At the PET-OMAD-S (machine-learned potential) level, 6H-carborundum in #186 shows a bulk modulus B of 213 GPa. Experimentally, it has a bulk modulus of 215 GPa (6H, single crystal).
At the GGA-PBEsol level, zinc-blende ZnSe in F-43m (at 2 GPa) shows a bulk modulus B of 75 GPa. In the lab, ZnSe (zincblende, F-43m) at ambient pressure shows a bulk modulus of 62.4 GPa.
At the GGA-PBEsol level, beta-lithium aluminide (+2% (001) biaxial strain, out-of-plane dimension fixed) shows an ab-plane electron-phonon resistivity at 300 K of 32.48 μΩ cm, a phonon contribution to the c-axis resistivity at 300 K of 38.93 μΩ cm, an electron-phonon coupling constant λ of 0.282 and an electronic mean free path at T = 300 K of 11.75 nm. When unstrained LiAl (Fd-3m) is measured, the resistivity is 21 μΩ cm (295 K) and the resistivity is 27 μΩ cm (295 K).
According to PET-OMat-S (machine-learned potential), tetragonal Ga2AlP2N in #119 has a shear modulus (VRH average) of 57.07 GPa, an aggregate Young's modulus Y (VRH) of 142.7 GPa, a second-order elastic constant C11 of 185.6 GPa, a second-order elastic constant C12 of 35.38 GPa, a second-order elastic constant C13 of 67.74 GPa and a second-order elastic constant C33 of 143.7 GPa.
According to AM05, wurtzite ZnTe in P63mc (-3.6% biaxial strain in the (0001) plane, other dimensions held) has a total energy per atom referenced to zero strain of 29.39 meV atom⁻¹.
At the GGA-PBE level, gamma-titanium monoaluminide in #123 (uniaxial strain ε = -0.8% along [110]) shows an electronic DOS in a window of about ±0.2 eV centered on the Fermi energy of 0.898 states/eV per atom and a mean magnitude of the group velocity on the Fermi surface of 3.702 10⁵ m/s.
At the GGA-PBEsol level, tetragonal TaSiC2 in #115 shows a volume per atom of 12 A^3/atom.
According to LDA (VWN), MoP in P-6m2 has a basal-plane ρλ of 12.47 10⁻¹⁶ Ω m² and a ρ_0λ along c of 8.976 10⁻¹⁶ Ω m².
At the SevenNet-0 (machine-learned potential) level, tetragonal NbRu2Al in #123 shows a volume per atom of 15 A^3/atom. Experimentally, NbRu2Al (Fm-3m) has a volume of 14.43 Å³/atom (diffraction).
According to r²SCAN, cubic Nb3Sb in #223 has a volume per atom of 18 A^3/atom. In experiments on it, the volume is 18.19 Å³/atom (diffraction).
According to AM05, cubic K4HI3 in #221 has a volume per atom of 42 A^3/atom.
According to r²SCAN, TiP-type zirconium monoarsenide in #194 (+2% (0001) biaxial strain, out-of-plane dimension fixed) has an electronic DOS in a window of about ±0.2 eV centered on the Fermi energy of 0.351 states/eV per atom, a total energy per atom referenced to zero strain of 13.38 meV atom⁻¹ and an avg. in-plane stress (+ = tension) of 4.980 GPa.
At the PET-OMAD-S (machine-learned potential) level, LiPdGa2 in Fm-3m (on the lattice of LiPdAl2) (remark: without LO-TO splitting) shows a highest-frequency Γ mode without LO–TO splitting of 360 cm^-1.
According to GGA-PBEsol, rock-salt ZrC in Fm-3m has a second-order elastic constant C44 of 155.6 GPa, a Poisson's ratio (Hill) of 0.209, a speed of sound (longitudinal, polycrystalline) of 8.312 km s⁻¹, an isotropic aggregate V_S of 5.043 km s⁻¹ and an elastic Debye temperature θ_D of 710.3 K. Experimentally, ZrC (Fm-3m) has a C44 of 159.3 GPa (cubic, single crystal, 298 K), a Poisson's ratio of 0.2 (single crystal, 298 K), a longitudinal speed of sound of 8.24 km/s (298 K) and a Debye temperature of 649 K (NaCl type, calorimetric).
According to GGA-PBEsol, cubic strontium monosulfide in #225 (at the lattice parameters of BaS) has an average nearest-neighbor distance of 3.171 Å and an avg. NN distance at the Sr site (6 neighbors) of 3.171 Å.
According to GGA-PBEsol, rhombohedral Pb3CdSe4 in #166 has an effective mass of electrons of 0.12 m0.
According to GGA-PBEsol, trigonal ScAgSe2 in #164 has a volume per atom of 21 A^3/atom.
At the PET-OMAD-S (machine-learned potential) level, Cs3NaI4 in Pm-3m shows a volume per atom of 52 A^3/atom.
According to PET-OMAD-S (machine-learned potential), rhombohedral RbScS2 in #166 (remark: without LO-TO splitting) has a highest-frequency Γ mode without LO–TO splitting of 329 cm^-1.
At the PET-OMAD-S (machine-learned potential) level, orthorhombic TiMo3 in #65 (remark: without LO-TO splitting) shows a highest-frequency Γ mode without LO–TO splitting of 258 cm^-1.
According to r²SCAN, tetragonal germanium(IV) oxide has a directional harmonic mean hole mass ⟨1/m_h*⟩⁻¹ of 1.279 m0.
According to DFT-LDA, SrLi in Pm-3m has an electronic DOS in a window of about ±0.2 eV centered on the Fermi energy of 1.065 states/eV per atom and a mean magnitude of the group velocity on the Fermi surface of 4.497 10⁵ m/s.
At the GGA-PBEsol level, trigonal WNbCSi in #156 shows a volume per atom of 13 A^3/atom.
According to GGA-PBEsol, tetragonal ruthenia in #136 (1.5 GPa) has a volumetric strain of -0.529 %.
At the GGA-PBEsol level, D022 vanadium trialuminide (uniaxial strain ε = +4.5% along [110]) shows a calculated band-gap energy of 0.0 eV.
At the MACE-MPA-0 (machine-learned potential) level, ThCr2Si2-type LaIr2Si2 shows a volume per atom of 18 A^3/atom. Experiment gives it a volume of 17.18 Å³/atom (diffraction).
According to MACE-MPA-0 (machine-learned potential), silver subfluoride (Ag2F) in #164 (under uniaxial strain of +2% in the [1-100] direction, other dimensions fixed) has a frequency of the lowest Γ-point optical mode (negative values denote imaginary frequencies) of 77.40 cm^-1.
According to GGA-PBEsol, CsCl-type YZn (under uniaxial strain of +3% in the [001] direction, other dimensions fixed) has an electronic DOS in a window of about ±0.2 eV centered on the Fermi energy of 1.145 states/eV per atom, a mean magnitude of the group velocity on the Fermi surface of 2.902 10⁵ m/s, a ħω_p (directional average) of 4.052 eV, a bare in-plane plasma frequency ω_p,ab of 3.884 eV, a Drude plasma frequency for light polarized along c of 4.370 eV and a direction-averaged resistivity scaling figure of merit (ρ_0λ) of 11.21 10⁻¹⁶ Ω m².
According to GGA-PBEsol, rhombohedral Ta2Re3 in #166 (remark: without LO-TO splitting) has a highest-frequency Γ mode without LO–TO splitting of 200 cm^-1.
According to r²SCAN, BeZnS2 in P3m1 (+3% uniaxial strain along [0001]) has a calculated minimum direct energy gap of 3.463 eV.
According to GGA-PBEsol, rock-salt lead monosulfide (ε_biax = -1.5% in the (001) plane) (remark: without LO-TO splitting) has a highest-frequency Γ mode without LO–TO splitting of 101 cm^-1. As measured, unstrained PbS (Fm-3m) has a highest zone-centre phonon of 65.04 cm⁻¹ (300 K, zone-centre TO phonon).
At the GGA-PBEsol level, phi-AgIn2 (+1% (001) biaxial strain, out-of-plane dimension fixed) shows an ab-plane electron-phonon resistivity at 300 K of 10.76 μΩ cm, a phonon contribution to the c-axis resistivity at 300 K of 11.99 μΩ cm, an electron-phonon coupling constant λ of 0.663 and an electronic mean free path at T = 300 K of 9.059 nm.